How well do first-principles methods describe Au(SeO3)Cl (P-1)?

Volume. Calculations give 17.53 Å³/atom with r2SCAN+rVV10. Measurements give 17.79 Å³/atom (diffraction).